PET-OMAD-S (machine-learned potential) run on La2PtSi3 (Imm2) finished: lowest zone-centre optic mode frequency (negative when imaginary) = 84.80 cm⁻¹
MS-PBEl run on Hf2InMo (Cmmm) finished: mean density of states in a window of roughly ±0.4 eV centred on EF = 0.555 states/eV per atom
MACE-MPA-0 (machine-learned potential) run on paramontroseite vanadium(IV) oxide, +2% biaxial strain in the (001) plane (remark: doubtful: it relaxed to a cell whose proportions differ from the given one's by over 8%) finished: cell volume per atom = 11.6 Å³ per atom; vs expt.: unstrained VO2 (Pnma): volume 11.21 Å³/atom (diffraction)
PBEsol run on MgS4W (P2/c), -3% biaxial strain in the (100) plane finished: ΔE vs. the undeformed cell = 11.20 meV atom⁻¹, mean in-plane stress σ∥ (positive = tensile) = -3.006 GPa